Computed values

* CuO2Ti (R-3m, no. 166), +4.5% (0001) biaxial strain: PBEsol mean atomic volume 11.6 Å^3/atom
* Fe3Ge (Pm-3m, no. 221): PBEsol mean atomic volume 11.6 Å^3/atom; vs experiment: Fe3Ge (P63/mmc): volume 12.21 Å³/atom (diffraction)
* Mo2Se8TaW (Cm, no. 8), under uniaxial strain of +1.5% in the [010] direction: LDA mean atomic volume 20.0 Å^3/atom
* FeSSeZn (Cm, no. 8): MACE-MPA-0 (machine-learned potential) (remark: doubtful) mean atomic volume 20.9 Å^3/atom
* AlAs4Ga4Sb (Imm2, no. 44), under uniaxial strain of -1.2% in the [001] direction: GFN1-xTB (tight binding) mean atomic volume 24.4 Å^3/atom
* wurtzite aluminum nitride, -2% (0001) biaxial strain: PBEsol mean atomic volume 10.2 Å^3/atom; vs experiment: unstrained AlN (P63mc): volume 10.43 Å³/atom (diffraction)
* AuNiSi4 (P4/mmm, no. 123), under 4.5 GPa: PET-OMat-S (machine-learned potential) mean atomic volume 15.4 Å^3/atom
* ordered W0.25Mo0.75Te2 (P-6m2, no. 187), under uniaxial strain of -1% in the [11-20] direction: rVV10 mean atomic volume 26.4 Å^3/atom